First-principles data

* BaBeGeO4(10-10) in No. 159: r2SCAN ionization energy 4.9 eV
* O5VW in No. 2: r²SCAN+U volume 13 Å³ per atom
* CoFe7Mo12O48 in P1: r²SCAN+U (remark: the magnetic order is undecided) largest atomic moment 4.02 μB, magnetisation 0.05 T, lead of parallel spins over the best other order -6 meV per magnetic atom
* CuGaMo8N32Zn22 in No. 8: r²SCANh calculated band gap with spin-orbit coupling 2.29 eV, density 6.01 g/cm³, energy above competing phases 18 meV/atom
* B8N8O6Ti3 in No. 143: HSE06 calculated band gap 1.8 eV
* AlNi6V3 in No. 11: r2SCAN largest atomic moment 0.66 μB, magnetisation 0.00 T, size of the spin polarisation at Fermi level 0.00 %, lead of parallel spins over the best other order -5 meV per magnetic atom
* Ge6SbSc2Te12Y(10-1) in No. 2: r2SCAN ionization energy 5.0 eV
* BaGe2O12Sr3Ti2 in No. 123: r2SCAN volume 12 Å³ per atom
* GeIr2RuSiTi2(012) in No. 24: r2SCAN work function 4.4 eV
* layered hexagonal MgMoN2, H in an interstitial position (H_{i}): the study of a defect (r²SCAN, against HSE06's band edges) defect's formation energy in mid-gap, under the growth that favours it 3.22 eV
* PdRuSbTe3 in No. 4: r²SCAN+rVV10 formation energy -0.3 eV per atom
* N6NaPSi2Sr2 in No. 14: r2SCAN volume 13 Å³ per atom
* Li4N6Si2Sr3 in No. 12: r2SCAN formation energy -1.0 eV per atom
* InSbSn4 in No. 166: r2SCAN formation energy 0.0 eV per atom
* Magnéli phase O15Ti8: r2SCAN volume 11 Å³ per atom; vs observed: volume 10.52 Å³/atom (diffraction)
* β-K2SO4-type dibarium silicate: a search for surface states (r²SCAN) calculated reach of filled surface states into the gap 0.27 eV
* IrLa3O7 in No. 63: HSE06 calculated least direct gap 1.38 eV
* AlBeO7Sm3 in No. 173: r2SCAN shear modulus 74 GPa, Young's modulus 185 GPa
* α-GeTe in R3m: r²SCAN+rVV10 volume 27 Å³ per atom; vs observed: GeTe (Fm-3m): volume 27.27 Å³/atom (diffraction)
* Y15Ga3TeS11 in P1, (11-3) surface: RPBE (remark: on the first side of (11−3), N next to Y, H to Ga and Y) barrier to splitting gaseous NH3 in RPBE 0.16 eV, barrier to splitting adsorbed NH3 in RPBE 0.90 eV, transition-state energy for splitting NH3 in RPBE 0.16 eV, energy of NH3's fragments side by side in RPBE -0.75 eV
* PPtSc in No. 189: r2SCAN energy above competing phases 21 meV/atom, states at Fermi level 0.13 per eV per atom
* O6PbSn2 in No. 136: G0W0@r²SCAN, before the exciton calculated band gap by G0W0, before the exciton 1.82 eV
* SnSe in Cmmm: r²SCAN+rVV10 magnetic moment 0.0 μB per atom
* Ag2HgGeSe3S in Cm, (010) surface: r²SCAN+rVV10 surface energy 0.5 J/m²
* Pt2Te3 in R-3: r2SCAN magnetic moment 0.0 μB per atom
* Y4Ga2O9 in P21/c: the study of doping limits (r²SCAN, against HSE06's band edges) n-type doping limit below the conduction-band bottom 1.14 eV, p-type doping limit above the valence-band top 1.28 eV
* IrCuBe2 in Fm-3m: r2SCAN density 11.14 g/cm³, energy above competing phases 44 meV/atom, cohesive energy 5.06 eV/atom, states at Fermi level 0.28 per eV per atom
* Au2BaO2(103) in No. 141: r2SCAN surface energy 0.6 J/m²
* AlC2Nb4 in No. 194: r2SCAN magnetic moment 0.0 μB per atom
* O6Rh3Sr in No. 11: PBEsol (remark: the magnetic order is undecided) largest atomic moment 0.10 μB, magnetisation 0.03 T, size of the spin polarisation at Fermi level 8 %, lead of parallel spins over the best other order 2 meV per magnetic atom
* As2CsNaSi in No. 70: r2SCAN formation energy -0.6 eV per atom
* BaLaPd4Si4(001) in No. 123: r2SCAN work function 1.4 eV